Simulation summary

According to HISS, the (11-20) surface of rhombohedral ordered Cd0.4Zn0.6S0.4Se0.6 [R3m, rhombohedral] (thickness t = 6.0 Å) has a calculated band gap of 3.17 eV. According to GGA-PBEsol, the (110) surface of orthorhombic CSiV3 [Cmcm, orthorhombic] (thickness t = 11.5 Å) has a calculated band gap of 0.00 eV. At the HISS level, the (11-20) surface of RbScS2 [R-3m] (7.6 Å film) shows a calculated band gap of 3.71 eV. When bulk Ni2Si (Pnma) is measured, the band gap is 0 eV (metallic, no gap). According to PBEsol+DMFT, the (010) surface of orthorhombic dinickel silicide [Pmmn, orthorhombic] (thickness t = 3.8 Å) has a calculated band gap of 0.00 eV. According to HSE06, the (0001) surface of GdCd3 [P63/mmc] (7.4 Å film) has a calculated band gap of 0.00 eV. According to HSEsol, the (110) surface of tetragonal AuNiPt4 [P4/mmm, tetragonal] (thickness t = 7.8 Å) has a calculated band gap of 0.00 eV. At the HSE06 level, the (001) surface of In2SnO5 [Cmcm] (10.5 Å film) shows a calculated band gap of 3.03 eV. At the HSE06 level, the (110) surface of cubic AgMgSn [F-43m, cubic] (thickness t = 9.1 Å) shows a calculated band gap of 0.00 eV. According to GGA-PBEsol, tetragonal ordered ZnSe0.75Te0.25 [I-42m, tetragonal] has a calculated band gap of 1.16 eV. At the HSE06 level, the (10-11) surface of Au3In3Sb [R-3] (13.2 Å film) shows a calculated band gap of 0.00 eV. According to HSE06, the (110) surface of inverse Heusler AlCoFe2 (thickness t = 4.0 Å) has a calculated band gap of 0.00 eV. At the HSE06 level, the (110) surface of alpha-PtTi (thickness t = 5.9 Å) shows a calculated band gap of 0.00 eV. According to GGA-PBEsol, a (11-20)-oriented film of La4N2O (with a thickness of about 9 Å, orientation given in the ordered crystal's own axes) has a calculated band gap of 0.00 eV. According to HSE06, orthorhombic CuGa2Sc [Cmcm, orthorhombic] has a calculated band gap of 0.00 eV. At the r2SCAN+rVV10 level, MnFe2ZnN [P4/mmm] shows a calculated band gap of 0.00 eV. When ZrSe2 (P-3m1) is measured, the band gap is 1.1 eV (film, doped, 1 layer, 300 K, ARPES). According to TASK, a sheet of ZrSe2 [R-3m] (3 layers) has a calculated band gap of 1.12 eV. Experimentally, GaAs0.5Sb0.5 (alloy, F-43m) has a band gap of 0.81 eV. At the HSE06 level, Ga2AsSb [Pmn21] shows a calculated band gap of 0.61 eV. According to HSE06, the (100) surface of tetragonal Co2PtW [I-4m2, tetragonal] (thickness t = 9.1 Å) has a calculated band gap of 0.00 eV. At the LDA level, the (100) surface of Cd3Zn2S3Se2 [Imm2] (6.0 Å film) shows a calculated band gap of 1.39 eV. Measurements on bulk ZnTiO3 (R-3) find a band gap of 3.1 eV. At the HSE06 level, the (010) surface of ZnTiO3 [P-1] (9.7 Å film) shows a calculated band gap of 5.12 eV. At the GW (G₀W₀@r2SCAN) level, orthorhombic N4SiSn2 [Imma, orthorhombic] shows a calculated band gap of 2.13 eV. According to HSE12s, tetragonal Nb5Te4 [I4/m, tetragonal] has a calculated band gap of 0.00 eV. As measured, bulk SiTe (amorphous) has an optical gap of 1.24 eV (mobility edge to mobility edge transition, pump-probe reflectivity). According to LDA, a sheet of SiTe [P-3m1] (4 layers) has a calculated band gap of 0.00 eV. At the HSE06 level, the (010) surface of TiTaMo3 [Fmm2] (9.1 Å film) shows a calculated band gap of 0.00 eV.